DFT results

formula & symmetry & case & method & remark & result & observed \\
\hline
rock-salt ScN & - & - & r2SCAN+rVV10 & - & formation energy per atom -2.26 eV per atom & formation enthalpy -284.5 kJ/mol (single crystal, 298 K) \\
fluorite-type TbO2 & - & 4f electrons in the valence & r²SCAN & - & formation energy per atom -3.38 eV per atom & formation enthalpy -972 kJ/mol (fluorite) \\
γ-CuI & No. 216 & - & r2SCAN+D4 & - & shear modulus of a randomly oriented polycrystal 15.8 GPa; isotropic modulus of elasticity E 42.5 GPa; isotropic Poisson ratio ν 0.346; single-crystal elastic constant C11 58.2 GPa; single-crystal elastic constant C12 40.1 GPa; single-crystal elastic constant C13 40.1 GPa & C11 45.1 GPa (sphalerite), C12 30.7 GPa (sphalerite) \\
monoclinic NiP2 & - & - & r2SCAN+D3 & D3 may have made this false & cell parameter a 6.381 angstrom; unit cell dimension b 5.558 angstrom; lattice parameter c 5.575 angstrom; interaxial angle β 119.34 degrees & a = 6.374, b = 5.616, c = 5.629 Å (single crystal, 100 K, single-crystal X-ray diffraction, on the paper's own axes) \\
PbCl2-type BaBr2 & - & on the r2SCAN+rVV10 structure & r2SCAN0 & - & computed minimum direct band gap 6.35 eV & - \\
xenotime HoPO4 & - & - & r2SCAN+D4 & the highest polar mode's & transverse optical phonon frequency at the Γ point 1067 cm-1 & - \\
L12 FePt3 & No. 221 & - & PBE0 & - & cell parameter a 3.893 angstrom & a = 3.88 Å (L1_2) \\
joegoldsteinite (MnCr2S4) & - & - & PBE+D3 & D3 may have made this false & spin magnetic moment of Mn 3.78 μ_B; spin magnetic moment of Cr 2.50 μ_B & ordered moment 4.7 μB (for Mn, at 4.2 K, by neutron diffraction), ordered moment 3 μB (for Cr, at 4.2 K, by neutron diffraction) \\